Computed values

AgTl2AsSe4 (P1), As_Se^{0} defect (site 3 of 4), 32-atom cell, from the pure elements by GGA-PBEsol -> formation energy 1.0 eV
Sb4Se3Te3(1 0 0) (Immm), 8.5 Å film by HSE06 (remark: doubtful) -> work function 4.7 eV
ScGaN2 (R-3m), (10-10) surface, 5.4 Å film by GGA-PBEsol -> ionization energy 3.6 eV
Ga4TeSeS2 (Pm), two-dimensional crystal, 3 layers by HSE06+D3 (remark: doubtful) -> ionization energy 5.4 eV
PtIn2 (I4/mcm) by PET-OMat-S (machine-learned potential) -> volume 21 Å³/atom; vs measured: PtIn2 (Fm-3m): volume = 21.48 Å³/atom (diffraction)
Y2Pt6P (C2/m) by SG4 -> density of states within about 0.4 eV of the Fermi level 0.383 states/eV per atom
Co4Ga3Al (P4/mmm) by LDA -> density of states within about 0.2 eV of the Fermi level 0.685 states/eV per atom
YScPd(10-10) (P-62m), 6.1 Å film by HSE06 (remark: doubtful: it includes the strain energy of another functional's geometry) -> surface energy 1.3 J/m2
Au6Cu5 (Immm), Ag_Au defect (next to 5 Au and 6 Cu), 1 in 18 by r²SCAN -> mean distance from the doped site to its 11 nearest neighbours 2.792 Å, change in volume per atom -0.198 %
ZrNi4P2 (P42/mnm) by HSE06 -> density of states within about 0.4 eV of the Fermi level 0.498 states/eV per atom
HfPdAu2 (Pmmn), Hf_Au^{0} defect, 32-atom cell, from the pure elements by r²SCAN -> formation energy 0.8 eV
Sn3P4(11-20) (R-3m), 10.2 Å film by GAM (remark: doubtful: it includes the strain energy of another functional's geometry) -> surface energy 0.3 J/m2
ZrInTe (I4/mmm) by r²SCAN -> formation energy -0.7 eV/atom
GeSiO4 (I41md), Si_Ge^{0} defect, 48-atom cell, from the pure elements by GGA-PBEsol -> formation energy -3.1 eV
Mn2CoS3O3 (Cm) by r2SCAN+rVV10 (remark: doubtful) -> net magnetic moment 0.6 μB/atom
YNiF5(1 0 0) (C2/c), 8.1 Å film by r2SCAN+rVV10 (remark: not the ground state) -> net magnetic moment 0.3 μB/atom
WMo (Fd-3m), (111) surface, 7.3 Å film by LDA -> work function 4.0 eV
Ti5Te4 (I4/m), Co_Ti defect (12-fold site), 10% Co by r²SCAN (remark: doubtful: the cells may differ in a second way, such as a distortion that only some of them made, so their differences needn't come from the stated change) -> spin polarisation near the Fermi level -1.93 %, net spin moment of the cell 1.866 μB, largest spin moment on one atom 1.804 μB
V10Co(1 1 0) (C2/m), 7.7 Å film by r2SCAN+rVV10 -> density of states within about 0.2 eV of the Fermi level 1.159 states/eV per atom
Ag3As2O8 (P-1) by LDA -> density of states within about 0.4 eV of the Fermi level 0.339 states/eV per atom
karelianite (V2O3) by rev-vdW-DF2 -> density of states within about 0.4 eV of the Fermi level 0.794 states/eV per atom, spin polarisation near the Fermi level 48.31 %, largest spin moment on one atom 1.122 μB; vs measured: ordered moment = 1.2 μB (for V)
Ca3SbBr3 (Pm-3m), Sb_i^{0} defect, 28-atom cell, from the pure elements by GGA-PBEsol -> formation energy 2.7 eV
Hf3Cu4Si4 (C2/m) by SG4 -> density of states within about 0.4 eV of the Fermi level 0.393 states/eV per atom
Ba2SrMg(1 1 0) (P4/mmm), 9.2 Å film by HSE06 (remark: doubtful) -> density of states within about 0.2 eV of the Fermi level 1.266 states/eV per atom